Calculated properties

Within DFT (r2SCAN), Cs₃IrK₂O₆ (C2/m) is found to have a total DOS at the Fermi energy calculated with SOC of 0.32 per eV per atom.
Within DFT (r2SCAN), Cu₄HfTi (Cmmm) is found to have a paramagnetic Curie temperature θp of 46 K and a maximum magnon velocity of 25 km/s.
Within DFT (r2SCAN), Cu₃Ge₄MgY₂ (P4̄m2) is found to have a C44 of 21.8 GPa.
Fe₈₇Zr₁₃ metallic glass was studied in DFT (r2SCAN) (remark: a learned potential made the glass), where its elastic modulus (E) equals 102.500 GPa, its mean coordination by solid-angle shells equals 12.585 and its mean bond length by solid-angle shells equals 2.669 Å.
Within r²SCAN with HSE06 band edges, the Lu vacancy (V_{Lu}) in scheelite LuNbO₄ (I4₁/a) (remark: further charges may be stable) is found to have a trap level Et − Ev (+2/+1) of 1.16 eV, a trap depth Ec − Et (+2/+1) of 4.19 eV, a trap level Et − Ev (+1/0) of 1.18 eV, a trap depth Ec − Et (+1/0) of 4.17 eV, a trap level Et − Ev (0/-1) of 1.20 eV and a trap depth Ec − Et (0/-1) of 4.16 eV.
Within DFT (r2SCAN), CuNpS₅Sr₂ (Cmc2₁) is found to have an average Bader volume per Sr atom of 18.8 Å³, an average Bader volume per Cu atom of 13.1 Å³, an average Bader volume per Np atom of 18.4 Å³ and an average Bader volume per S atom of 28.5 Å³.
Within r²SCAN + SOC, Ni₃Pt₃Rh₂ (Immm) is found to have a mL(Rh) with spins along the a direction of 0.060 μB and an orbital moment μL of Rh for b-axis magnetisation of 0.058 μB.
Mn₄NbTa (P3̄m1) was studied in r²SCAN + SOC, where its Ta orbital moment for magnetization along [−0.05 −0.10 1] equals 0.009 μB, its Nb orbital moment for magnetization along [−0.05 −0.10 1] equals -0.009 μB, its Ta orbital moment for magnetization along [0.50 1 0.03] equals 0.012 μB and its Nb orbital moment for magnetization along [0.50 1 0.03] equals -0.006 μB.
Within r²SCAN + SOC, NiIr6Ga5 (Immm) is found to have a MAE density of 0.94 MJ/m³ and a MCA energy of 0.95 meV per magnetic atom.
Within r²SCAN+U, F₆LaV (Fm3̄m) is found to have a paramagnetic Curie temperature θp of -1.1 K.
2H-GaSb was studied in r²SCAN+rVV10, where its root-mean-square displacement of Ga along one axis at 0 K equals 0.045 Å and its root-mean-square displacement of Sb along one axis at 0 K equals 0.039 Å.
Within r²SCAN+rVV10, Br₃HgIn₃ (R3̄) is found to have a principal EFG component Vzz at the Hg site of 11.3 ×10²¹ V/m², an asymmetry parameter of the electric field gradient at Hg of 0.00, a magnitude of CQ(Hg) of 106 MHz and a highest zero-field quadrupole resonance frequency of the Hg nuclei of 53.0 MHz.
Within DFT (r2SCAN), Pd₂Pt₂Rh (C2/m) is found to have a principal EFG component Vzz at the Rh site of -0.40 ×10²¹ V/m².
Within HSE06 + SOC, electrons as charge carriers in Ge₂La₆S₁₄Zn (P3) is found to have a Seebeck coefficient S at T = 600 K and doping concentration 1e+21 cm⁻³ of -64 μV K⁻¹.
CoCuMnSe₃ (P2₁/m) was studied in r²SCAN + SOC, where its MAE density equals 0.15 MJ/m³ and its MCA energy equals 0.057 meV per magnetic atom.
CaVOS2 (C2/m) was studied in DFT (r2SCAN), where its magnetic moment equals 0.10 Bohr magnetons per atom.
AlCu₂GaTe₄ (I4̄) was studied in r²SCAN+rVV10 and r²SCAN, where its effective mass of the hole polaron equals 0.47 mₑ.
Electrons in WMo3Se8 (P-6m2) was studied in r²SCAN + SOC (remark: The undoped crystal's own electrons and holes change the coefficient by 10 μV/K or more up to 10¹⁸ per cm³ at 900 K, and the second set's often at heavier doping and lower temperature too. Those values hang on the gap, and on giving electrons and holes the same relaxation time. r2SCAN usually makes a gap too narrow), where its maximum power factor per unit relaxation time (PF/τ) for Seebeck magnitudes ≥ 100 μV/K at room temperature equals 16 ×10¹⁰ W/(m K² s).
Within r²SCAN + SOC, CrSn₂ (Fddd) is found to have a MAE density of 0.74 MJ/m³ and a MCA energy of 0.30 meV per magnetic atom.
Within r²SCAN+rVV10, InRb₆S₄ (P6₃mc) is found to have a Rb 4p electron count per atom (filled states) of 6.0, an occupied Rb 4p band centre relative to the VBM of -13.34 eV, an In 5s electron count per atom (filled states) of 1.0, an occupied In 5s band centre relative to the VBM of -8.20 eV, an In 5p electron count per atom (filled states) of 1.7 and a S 3p electron count per atom (filled states) of 5.2.
CdHgSe₂ (P3m1) was studied in HSE06 + SOC, where its intrinsic σ/τ along the a axis at room temperature equals 0.00013 ×10¹⁸ per Ω m s, its intrinsic σ/τ along the a axis at 600 K equals 0.035 ×10¹⁸ per Ω m s, its intrinsic σ/τ along the a axis at 900 K equals 0.28 ×10¹⁸ per Ω m s, its undoped conductivity σ along lattice vector c divided by scattering time τ at room temperature equals 0.00011 ×10¹⁸ per Ω m s, its undoped conductivity σ along lattice vector c divided by scattering time τ at 600 K equals 0.032 ×10¹⁸ per Ω m s and its undoped conductivity σ along lattice vector c divided by scattering time τ at 900 K equals 0.25 ×10¹⁸ per Ω m s.
Within DFT (r2SCAN), In₂Pd₄Zn₃ (C2/m) is found to have a universal anisotropy index (5G_V/GR + KV/KR − 6) of 1.3.
Within r²SCAN+rVV10 with HSE06 band edges, AlP(100)/Pb₂ZrTiO₆(100) [perovskite (110)] (remark: this method missed its lab check) is found to have a conduction band discontinuity ΔEc (positive if higher in AlP) of 0.41 eV.
Ba7TeSe5 (Cmcm) was studied in r²SCAN+rVV10, where its calculated band gap equals 0.00 eV.
Within G0W0 from r²SCAN, plus r²SCAN's shift by spin-orbit coupling, chalcopyrite AlCuTe₂ (cell and ions relaxed in r2SCAN+rVV10) is found to have a calculated direct band gap of 2.24 eV. In the lab, it shows a band gap of 2.06 eV.
Within DFT (r2SCAN), the 193Ir Mössbauer spectrum of Ba₂In₄IrNi (Amm2) is found to have an Ir quadrupole splitting of 3.18 mm/s, a principal EFG component Vzz at the Ir site of 20.6 ×10²¹ V/m² and an asymmetry parameter of the electric field gradient at Ir of 0.03.
FePtV₂ (P4/mmm) was studied in r²SCAN + SOC, where its Fe orbital moment for magnetization along the c axis equals 0.034 μB and its mL(Fe) with spins along the a direction equals 0.025 μB.
Within r²SCAN + SOC, Ti3RuSe6 (R-3) is found to have a MAE density of 0.044 MJ/m³ and a MCA energy of 0.018 meV per magnetic atom.
Within r²SCAN+rVV10, Ti₅Te₄(110) grown on TaP(001) (remark: the work of separation and contact potential missed their lab checks) is found to have an ideal work of separation (W_sep) of 0.77 J/m² and a work function difference (Ti₅Te₄ minus TaP) of -0.60 eV.
Au(111) on Ni2B(112) (CuAl2 structure) was studied in r²SCAN+rVV10, where its metal–substrate work of adhesion Wa (not exceeding 2σ_metal) equals 2.90 J/m².
C₉H₁₃CuN₄S₄ (P1̄) was studied in r²SCAN+rVV10 shifted to the HSE06 gap, where its E_onset (direct absorption, α = 10/μm) equals 2.95 eV and its α at 589 nm (direct transitions only) equals 5.5 per μm.
Within DFT (r2SCAN), Lu5Tc2O12 (C2/m) is found to have a paramagnetic Curie temperature θp of -181 K.